r2SCAN run on ordered Hf0.5Ti0.5O2 (P-4m2) finished: average volume per atom = 10.4 Å3/atom
GFN1-xTB (tight binding) run on TiO2(B) (C2/m), +1.6% (001) biaxial strain finished: calculated Eg^dir = 2.112 eV; vs expt.: unstrained TiO2 (anatase, I41/amd): smallest direct gap = 3.98 eV (experiment quoted from earlier work)